We ran r2SCAN on Ag₂Al₂Se₃S (No. 5) and found that its calculated band gap Eg is 1.98 eV.
We ran DD-r2SCANH with spin-orbit coupling on pyrochlore lutetium stannate and found that its calculated band gap Eg is 5.51 eV.
We ran r2SCAN+rVV10 on Ca₃Cu₃Ga₈ (No. 71) and found that its calculated band gap Eg is 0.00 eV.
We ran HSE06 on BaCu₂Te₂ (No. 62) and found that its calculated band gap Eg is 1.23 eV.
When lithium calcium aluminium fluoride (LiCAF) is calculated with r2SCAN+rVV10, the calculated band gap Eg is 8.80 eV. Measurements on LiCaAlF6 (P-31c) find an optical gap of 11.07 eV (VUV absorption edge at 112 nm).
When Mg₂SnSe₄ (No. 82) is calculated with HSE06, the calculated band gap Eg is 2.34 eV.
We ran r2SCANh on cuprous phosphate (No. 164) and found that its calculated band gap Eg is 1.71 eV.
When Be₂Sn₂AsP₃ (No. 5) is calculated with DD-r2SCANH with spin-orbit coupling, the calculated band gap Eg is 1.48 eV.
We ran HSE06 on InN (F-43m) and found that its calculated band gap Eg is 0.47 eV. In the lab, InN (F-43m) shows a band gap of 0.61 eV (zincblende, direct).
We ran r2SCAN on SrIn2S4 (Imma) and found that its calculated band gap Eg is 0.56 eV.
We ran r2SCAN on BaGdCl5 (C2/c) and found that its calculated band gap Eg is 3.15 eV.
When Ag₂TeF₆ (No. 136) is calculated with HSE06, the calculated band gap Eg is 3.98 eV.
When Pd₂S₃ (No. 59) is calculated with vdW-DF-cx, the calculated band gap Eg is 0.05 eV.
We ran HSE06 on Sr₆La₂Al₅Ta₃O₂₄ (No. 166) and found that its calculated band gap Eg is 5.05 eV.
When La₆UO₁₂ (No. 148) is calculated with DD-r2SCANH with spin-orbit coupling, the calculated band gap Eg is 4.38 eV.
We ran HSE06 on LiAgI₂ (No. 156) and found that its calculated band gap Eg is 3.34 eV.